- In2Tl2Al3As7 [R3m]: SevenNet-0 (machine-learned potential) polycrystalline shear modulus in the Voigt-Reuss-Hill approximation 18.56 GPa, E_VRH 49.70 GPa, stiffness matrix element C11 75.76 GPa, stiffness matrix element C12 37.48 GPa, stiffness matrix element C13 36.45 GPa, stiffness matrix element C33 91.59 GPa
- 1T'-MoTe₂, strained +2.25% in shear between [001] and [010]: optPBE-vdW N(E) within ~0.4 eV of EF 0.364 states/eV per atom
- Be₃N₂ [P6₃/mmc], (0001) biaxial strain, ε∥ = +3%, ε⊥ = 0: hybrid DFT (HSE06) calculated minimum direct energy gap 5.911 eV, harmonic average of the effective mass of holes over crystal directions 0.730 m₀, strain energy 21.93 meV atom⁻¹, mean in-plane normal stress in the tension-positive convention 16.50 GPa; vs expt.: Be3N2 (Ia-3): band gap = 3.8 eV (film, ellipsometry)
- C₁₃H₁₆Ru [P2₁2₁2₁], under 8 GPa pressure: rVV10 conduction-band effective mass 3.99 m₀
- Co₃Ni₂ [P4/mmm]: MEAM (force field) wavenumber of the lowest-lying optical phonon at the Brillouin zone centre (negative if imaginary) 67.29 cm⁻¹
- HfSe2 [Pnma]: r2SCANh calculated minimum direct energy gap 0.984 eV; vs expt.: HfSe2 (1T, P-3m1): smallest direct gap = 2.02 eV (reflectivity)
- Nb5B6 [Cmmm], +1% uniaxial strain along [010]: DFT (PBEsol) N(E) within ~0.4 eV of EF 0.290 states/eV per atom, strain energy 1.573 meV atom⁻¹, longitudinal stress in uniaxial tension (+) or compression (−) 4.829 GPa
- In₂Ga₂P₃Sb [Cm], (010)-plane biaxial strain: -1.5%: MACE-MPA-0 (machine-learned potential) strain energy 3.889 meV atom⁻¹, mean in-plane normal stress in the tension-positive convention -1.610 GPa
- beta-Ga₂Se₃ [Cc], uniaxial [001] strain of +2%, laterally clamped: DFT (PBEsol) conduction-band effective mass 0.13 m₀
- InMnGaH₆ [P312]: DFT (PBEsol) (remark: doubtful) ρ_calc 4.710 g/cm³, unit cell dimension c 5.355 Å, average H-site bond length (2 nearest neighbors) 1.757 Å
- Ni₂CuSn [Ama2], under 4 GPa pressure: DFT (PBEsol) N(E) within ~0.2 eV of EF 0.569 states/eV per atom
- orthorhombic-I HfO2 [Pbca], +4.5% shear strain between [001] and [010]: HSE06+BSE index of refraction at 589 nm (excitons included) 2.221; vs expt.: unstrained HfO2 (phase not stated): refractive index = 1.95 (infrared)